DFT results

| crystal | space group | case | theory | remark | result | measured |
|---|---|---|---|---|---|---|
| Sc$_{3}$Zr$_{2}$N$_{4}$ | R$\bar{3}$m, rhombohedral | - | HISS | - | DOS near E$_{F}$ (about ±0.2 eV) 0.245 states/eV per atom | - |
| GaAlNAs | P222$_{1}$, orthorhombic | neutral missing Ga atom (v$_{Ga}$), 32-atom supercell | DFT-r2SCAN | - | DOS near E$_{F}$ (about ±0.4 eV) 0.165 states/eV per atom | - |
| Y$_{2}$IrAl$_{3}$ | P6$_{3}$/mmc, hexagonal | Y-site La (La$_{Y}$), 1 out of 12 | DFT-r2SCAN | - | lattice parameter a 5.532 Å; c lattice constant 8.705 Å; mean dopant-site bond length (CN = 16) 3.276 Å; lattice volume change on a per-atom basis 0.822 % | - |
| (100) BaMgPF surface | P4/nmm, tetragonal | 8.6 Å thin film | DFT-r2SCAN | - | specific surface energy 0.9 J/m^2 | - |
| (110) LaYAg$_{2}$ surface | P4/mmm, tetragonal | 7.7 Å thin film | DFT-r2SCAN | - | work function φ 3.1 eV | - |
| GeC | P4$_{2}$/mnm, tetragonal | - | RPA@r²SCAN | - | enthalpy of formation 0.4 eV atom⁻¹ | - |
| InAl$_{2}$P$_{2}$As | P6$_{3}$mc, hexagonal | - | DFT-HSE06 | - | lattice parameter a 4.001 Å; c lattice constant 19.85 Å; D$_{calc}$ 3.689 g/cm³; mean nearest-neighbour distance 2.436 Å; shortest nearest-neighbor distance 2.384 Å | - |
| AlB2-type YB$_{2}$ | P6/mmm, hexagonal | - | vdW-DF-cx | - | DOS near E$_{F}$ (about ±0.4 eV) 0.353 states/eV per atom | - |
| CaHfBr$_{6}$ | Pmma, orthorhombic | - | SevenNet-0+D3(BJ) (machine-learned potential) | - | average volume per atom 28 Å3/atom | - |
| TaNbVW | - | (110) film, about 11 Å thick | HSE12s | - | DOS near E$_{F}$ (about ±0.2 eV) 0.971 states/eV per atom | - |
| Mn$_{6}$AlGa | P4/mmm, tetragonal | - | PBEsol+DMFT | - | maximum long-time d-shell magnetic moment in the paramagnetic phase 1.579 Bohr magnetons; largest instantaneous d-shell magnetic moment 2.455 Bohr magnetons; m*/m$_{band}$ 3.410 | - |
| Ta6Co7 | R-3m | - | MACE-MPA-0 (machine-learned potential) | - | lowest ω$_{opt}$(Γ) (< 0 if imaginary) 52.48 cm^-1 | - |
| (001) MgSnGe$_{2}$O$_{6}$ surface | C2/c, monoclinic | 8.0 Å thin film | DFT-r2SCAN | - | CBM depth below vacuum 3.6 eV | - |
| A15 Nb$_{3}$Si | Pm$\bar{3}$n, cubic | Nb-site Pd (Pd$_{Nb}$), 1 out of 24 | DFT-PBEsol | - | energy of substitution -0.7 eV | - |
| LaCuZnGa$_{2}$ | I$\bar{4}$m2, tetragonal | - | DFT-PBEsol | - | compression modulus 90 GPa | - |
| MnIr8 | I4/mmm | Fe substituting for Ir (next to 10 Ir and 2 Mn), 1 in 24 | DFT-HSE06 | doubtful: it includes the strain energy of another functional's geometry | energy of substitution -0.1 eV | - |
| PbGe$_{3}$Se$_{3}$Te | Cm, monoclinic | - | DFT-r2SCAN | - | average volume per atom 26 Å3/atom | - |
| Pd$_{5}$Cu$_{2}$Sb | Fmmm, orthorhombic | neutral Sb antisite on the Cu site (Sb$_{Cu}$) (site 1 of 2), 32-atom supercell, referenced to the pure elements | DFT-PBEsol | - | ΔE$_{f}$ -0.8 eV | - |
| (311) MoO$_{2}$ surface | Fm$\bar{3}$m, cubic | 8.9 Å thin film | HISS | - | IP 6.1 eV | - |
| (010) Ru$_{5}$Rh surface | Cm, monoclinic | 8.1 Å thin film | DFT-r2SCAN | - | DOS near E$_{F}$ (about ±0.2 eV) 1.415 states/eV per atom | - |
| TaMnRuGa | F-43m | (110) surface, 6.4 Å film | PBEsol+DMFT | - | maximum long-time d-shell magnetic moment in the paramagnetic phase 3.003 Bohr magnetons; largest instantaneous d-shell magnetic moment 3.283 Bohr magnetons | - |
| BaSr | - | (10$\bar{1}$0)-cut slab, thickness of about 11 Å, with substitution of the outermost Ba by Ca | HSEsol | - | DOS near E$_{F}$ (about ±0.2 eV) 1.037 states/eV per atom | - |
| ZrTi$_{4}$ | I4/m, tetragonal | - | PET-MAD-S 1.6 (machine-learned potential) | - | stiffness matrix element C44 40.25 GPa; Voigt-Reuss-Hill Poisson ratio ν$_{VRH}$ 0.404; polycrystalline longitudinal elastic wave velocity v$_{l}$ 4.477 km/s; aggregate shear-wave velocity V$_{S}$ 1.796 km/s; Debye temperature Θ$_{D}$ from the average sound velocity 227.4 K | - |
| (001) V$_{11}$Ir surface | Immm, orthorhombic | 12.5 Å thin film | DFT-PBEsol | - | DOS near E$_{F}$ (about ±0.2 eV) 1.214 states/eV per atom | - |
| Sc$_{2}$Ni$_{2}$Zn | - | (010)-cut slab, roughly 8 angstroms thick, using the ordered phase's crystallographic axes, outermost nickel atoms replaced by platinum | DFT-HSE06 | - | net spin moment 0.1 μB per atom | - |
| SrCa$_{4}$Mg | P4/mmm, tetragonal | - | DFT-r2SCAN | - | average volume per atom 41 Å3/atom | - |
| Sr$_{4}$MgZn$_{3}$ | I4/mmm, tetragonal | - | DFT-r2SCAN | - | DOS near E$_{F}$ (about ±0.4 eV) 0.744 states/eV per atom | - |
| Ag7In3 | C2/m | (100) surface, 21.9 Å film | BEEF-vdW | doubtful: it includes the strain energy of another functional's geometry | specific surface energy 0.6 J/m^2 | - |
| InGa$_{3}$AsSb$_{3}$ | R3m, rhombohedral | neutral H at an interstitial site (H$_{i}$), 32-atom supercell | DFT-r2SCAN | - | DOS near E$_{F}$ (about ±0.4 eV) 0.112 states/eV per atom | - |
| Cu3Au-type Ni$_{3}$In | - | - | HISS | - | theoretical band gap E$_{g}$ 0.0 eV | Ni3In (P63/mmc): band gap = 0 eV (a metal, no gap) |
| Ba$_{5}$As$_{2}$P | Ama2, orthorhombic | - | DFT-r2SCAN | doubtful: the cell and its end members may not have kept one structure | mixing energy relative to Ba$_{5}$As$_{3}$ and Ba$_{5}$P$_{3}$ in the P63/mcm structure 1.782 meV per atom | - |
| (010) Fe$_{2}$Pt$_{3}$ surface | Fdd2, orthorhombic | 6.5 Å thin film | DFT-PBEsol | - | net spin moment 1.5 μB per atom | - |